the strontium lithium germanide SrLi₄Ge₃ in P4/mmm was studied in DFT (PBEsol), where its density of states within about 0.2 eV of the Fermi energy equals 0.444 states/eV per atom.
Within HSE06@PBE, the lithium gallium carbide LiGaC in P6₃/mmc is found to have a computed bandgap of 1.90 eV.
CBr₂Se₄ in Pna2₁ (at 1 GPa) was studied in HSE06+D3(BJ), where its computed minimum direct energy gap equals 2.219 eV.
Within DFT (r2SCAN), CoFeBi2O8 in Cmmm (remark: doubtful: the run may have ended in a false, metastable or unconverged electronic or spin state) is found to have an enthalpy of formation of -1.06 eV/atom.
KCd2Ge2As3 in R-3m was studied in MACE-MPA-0 (machine-learned potential), where its C11 equals 34.89 GPa, its C12 equals 43.02 GPa, its C13 equals 26.53 GPa, its C33 equals 34.08 GPa and its C44 equals 6.12 GPa.
3C-Ag (+0.75% (111) biaxial strain) was studied in MACE-MPA-0 (machine-learned potential), where its volume per atom equals 18.2 Å^3/atom. When unstrained Ag (Fm-3m) is measured, the volume is 17.05 Å³/atom (293 K, diffraction).
Zn₃Se₂Te in I4̄m2 ([100] axis strained by +3%, remaining dimensions unchanged) was studied in hybrid DFT (HSE06), where its computed minimum direct energy gap equals 1.825 eV, its median optical transition energy equals 6.036 eV, its strain energy per atom equals 6.219 meV/atom and its uniaxial tensile stress (negative in compression) equals 2.817 GPa.
Cu₂Cd₂PSb in R3m was studied in hybrid DFT (HSE06), where its computed bandgap equals 0.00 eV.
Within DFT (PBEsol), post-perovskite MgGeO₃ in Cmcm is found to have a Voigt–Reuss–Hill shear modulus of 73.12 GPa, a polycrystalline Young's modulus (Hill) of 193.3 GPa, a Poisson's ratio (Voigt–Reuss–Hill average) of 0.322, a polycrystalline longitudinal sound velocity of 7.303 km/s and a S-wave velocity of the polycrystalline material of 3.740 km/s. In the lab, MgGeO3 (ilmenite structure, R-3) shows a longitudinal speed of sound of 7.97 km/s (polycrystal) and a transverse speed of sound of 4.21 km/s (polycrystal).
the copper aluminum indium oxide Cu₂AlInO₄ in R3̄m was studied in hybrid DFT (HSE06), where its incompressibility equals 154 GPa.
Within GW (G0W0 from r2SCAN), K2TaNbO6 in Cm (+2% uniaxial strain along [001]) is found to have a computed minimum direct energy gap of 4.188 eV.
the copper molybdenum fluoride CuMoF₆ in R3̄ was studied in DFT (PBEsol), where its density of states within about 0.2 eV of the Fermi energy equals 0.747 states/eV per atom and its spin polarization near the Fermi level equals 100 %.
CdAt₂ in I4̄2d was studied in hybrid DFT (HSE06), where its electron effective mass equals 0.25 m₀.
Au₃Ag₄ intermetallic in Immm (under uniaxial strain of +1.5% in the [100] direction) was studied in DFT (PBEsol), where its volume per atom equals 16.8 Å^3/atom.
MnTiF6 in Fm-3m was studied in DFT (r2SCAN), where its incompressibility equals 83 GPa.
Within PET-MAD-S 1.6 (machine-learned potential), Ti7Sb in I4/mmm is found to have a Voigt–Reuss–Hill shear modulus of 35.73 GPa, a polycrystalline Young's modulus (Hill) of 95.80 GPa, a C11 of 114.5 GPa, a C12 of 96.62 GPa, a C13 of 86.08 GPa and a C33 of 136.8 GPa.